Crystal & Symmetry & Case & Method & Remark & Result & measured \\
\hline
MnNi & #38 & ε_[010] = +2%, uniaxial & optB88-vdW & doubtful: the average over energy may be far from the value at the Fermi level itself, and can even change the other way & density of states within about 0.4 eV of the Fermi level 1.271 states/eV per atom & - \\
gamma-Au$_{5}$Zn$_{8}$ & - & - & PET-OMat-S (machine-learned potential) & - & volume 16.1 Å³ per atom & volume = 15.32 Å³/atom (diffraction) \\
ZrNbN$_{2}$ & #74 & ε_[100] = +1%, uniaxial & r²SCAN & - & lattice constant a 6.431 Å; lattice constant b 8.984 Å; lattice constant c 6.325 Å; density 7.712 g/cm³; mean distance to the nearest neighbour 2.244 Å; shortest distance from Nb to its first shell of neighbours 2.238 Å & - \\
YLuIn$_{2}$O$_{6}$ & #121 & - & MACE-MPA-0+D3(BJ) (machine-learned potential) & - & volume 13.2 Å³ per atom & - \\
InGaAlP$_{3}$ & #186 & - & PET-OMat-S (machine-learned potential) & - & shear modulus (Hill average) 39.82 GPa; Young's modulus (Hill average) 100.5 GPa; elastic constant C11 125.2 GPa; elastic constant C12 46.96 GPa; elastic constant C13 34.34 GPa; elastic constant C33 150.7 GPa & - \\
ScTaFeCo & #99 & - & PET-OMat-S (machine-learned potential) & - & lowest optical phonon at the zone centre (negative if imaginary) 115.4 cm⁻¹ & - \\
MgZn$_{5}$STe$_{5}$ & #156 & - & r²SCAN & - & volume 27.8 Å³ per atom & - \\
MgTiO$_{3}$ & #148 & at the lattice parameters of CdTiO$_{3}$ & rev-vdW-DF2 & doubtful & hole mass (harmonic mean over directions) 2.416 m_e & - \\
ordered MoSe$_{0.5}$Te$_{1.5}$ & #156 & - & GW (G₀W₀@PBE) & - & theoretical band gap 0.98 eV & - \\
ordered ZnS$_{0.5}$Te$_{0.5}$ & #156 & - & PET-OMAD-S (machine-learned potential) & - & volume 23.5 Å³ per atom & - \\
Zn$_{6}$SSe$_{5}$ & #156 & - & PET-MAD-S 1.6 (machine-learned potential) & without LO-TO splitting & highest zone-center phonon frequency 315 cm⁻¹ & - \\
WMo$_{2}$N$_{3}$ & #187 & - & PW91 & doubtful: it includes the strain energy of another functional's geometry & formation energy -0.36 eV per atom & - \\